Calculated properties

ordered In0.5GaAl0.5O3 (space group #146); PBE+D4; m_e* 0.23 m_0
ordered MoS0.75SeTe0.25 (space group #8), -0.8% strain applied along the [010] axis; r²SCAN+D3(BJ); unit cell dimension a 26.57 Å; lattice constant b 3.253 Å; unit-cell parameter c 5.683 Å; calculated density 6.392 g/cm^3; average nearest-neighbor distance 2.469 Å; minimum first-shell coordination distance d_min of Se 2.517 Å
Al2SbBi (space group #160); GGA-PBE; atomic volume 31.6 A^3/atom
CuGeAs (space group F-43m); r²SCAN (remark: without LO-TO splitting); ω_max(Γ) 148 cm^-1
TiNb (space group Cmmm), +3% biaxial strain in the (010) plane; GGA-PBE; DOS near E_F (about ±0.2 eV) 1.850 states/eV per atom; mean Fermi speed 3.377 10⁵ m/s; strain energy E_s 14.11 meV atom⁻¹; avg. in-plane stress (+ = tension) 4.198 GPa
wurtzite gallium(III) nitride, -2.4% strain applied along the [1-100] axis; Stillinger-Weber (force field); strain energy E_s 5.816 meV atom⁻¹; uniaxial stress σ (positive in tension) -6.694 GPa
Ti2InN (space group P63/mmc), -1.5% uniaxial strain along [11-20]; SevenNet-0 (machine-learned potential); atomic volume 14.5 A^3/atom
VNbTaN3 (space group #174); revTPSS (remark: doubtful: it includes the strain energy of another functional's geometry); formation energy per atom -1.10 eV atom⁻¹
Hf2SrSnO6 (space group #38); SevenNet-l3i5 (machine-learned potential); atomic volume 14.4 A^3/atom
Cu2InGaO4 (space group P-3m1), at 3 GPa; HSE; calculated smallest direct gap 3.109 eV
praseodymium mononitride (PrN) (space group #225); SevenNet-0 (machine-learned potential); atomic volume 17.8 A^3/atom [observed: volume 17.12 Å³/atom (diffraction)]
cubic lanthanum aluminum oxide (space group #221), sheared by +2.25% between the [001] and [110] axes; GGA-PBEsol; strain energy E_s 2.703 meV atom⁻¹; shear stress τ 3.601 GPa
metallic rhodium (Rh) (space group #225), at 7.5 GPa; GGA-PBE; DOS near E_F (about ±0.2 eV) 1.305 states/eV per atom; mean Fermi speed 6.080 10⁵ m/s
BiSrO2F, isolated sheet; LDA; electron affinity 3.65 eV
PdCoFe (space group #156); LDA (remark: doubtful: it includes the strain energy of another functional's geometry); formation energy per atom 0.13 eV atom⁻¹
PbSiCSn (space group #160), sheared by +2.25% between the [1-100] and [0001] axes; optB86b-vdW; calculated E_gap 0.00 eV
TaNb3As2Sb2 (space group Pmm2); SevenNet-l3i5 (machine-learned potential); bulk modulus B 154 GPa
delafossite CuTaN2 (space group R-3m), -3% uniaxial strain along [1-100]; r²SCAN; hole conductivity effective mass (directional harmonic mean) 0.342 m_0; strain energy E_s 12.68 meV atom⁻¹; uniaxial stress σ (positive in tension) -10.74 GPa
Ge2PBr, isolated sheet, biaxial strain ε_∥ = +2.4%; GGA-PBEsol; calculated E_gap 0.83 eV
NbN (space group Fm-3m); LDA (remark: doubtful: the pseudopotential, basis or grid may have caused an error); atomic volume 10.6 A^3/atom [observed: volume 10.47 Å³/atom (diffraction)]
Zr2HfN3 (space group #164); PET-OMAD-S (machine-learned potential); atomic volume 11.6 A^3/atom
ordered CuIn0.5Al0.5O2 (space group #10); HSE; calculated smallest direct gap 2.479 eV
ordered Sc0.6Ga0.4N (space group #139), +1.2% (001) biaxial strain; PET-OMat-S+D3(BJ) (machine-learned potential); atomic volume 10.9 A^3/atom
ordered Rb1.5K1.5AuO (space group #115), +2.4% strain applied along the [110] axis; GGA-PBE; atomic volume 33.2 A^3/atom